Crystal	Space group	Case	Functional	Computed direct band gap [eV]	experiment
wurtzite AlN	P63mc	-0.5% uniaxial strain along [0001]	GW (G0W0@LDA)	5.846	unstrained AlN (adamantine, P63mc): band gap = 6.2 eV (300 K)
matlockite-type SrFCl	-	-	GW (G0W0@PBE)	8.743	-
CaF2	Pmc21, No. 26	+2.25% shear, axes [100] and [010]	GW (G0W0@PBE)	10.37	unstrained CaF2 (fluorite, Fm-3m): smallest direct gap = 11.7 eV (single crystal, Γ15-Γ1 interband transition, above exciton peak, reflection spectra)
GeZrO3	Amm2, No. 38	-	HSE06@PBE	4.205	-
AlScY2O6	P4/mmm, No. 123	-	DFT (r2SCAN)	3.108	-
GaAlN2	P3m1	-	DFT (LDA)	3.006	-
InLiBr2I2	P2/m, No. 10	biaxially strained by +2% in the (100) plane	GW (G0W0@PBE)	3.095	-
SnTiBa2O6	Fm-3m, No. 225	biaxially strained by -2.4% in the (001) plane	r2SCANh	4.536	-
fluorite CdF2	-	-	GW (G0W0@PBE)	6.147	smallest direct gap = 8.4 eV
cubic perovskite CaCsF3	Pm-3m, No. 221	biaxially strained by +2% in the (001) plane	GW (G0W0@PBE)	10.37	-
SnCO4	C2, No. 5	-	DFT (LDA)	2.798	-
ordered Ge0.5Sn0.5O2	Cmmm, No. 65	-	DFT-PBE	0.699	-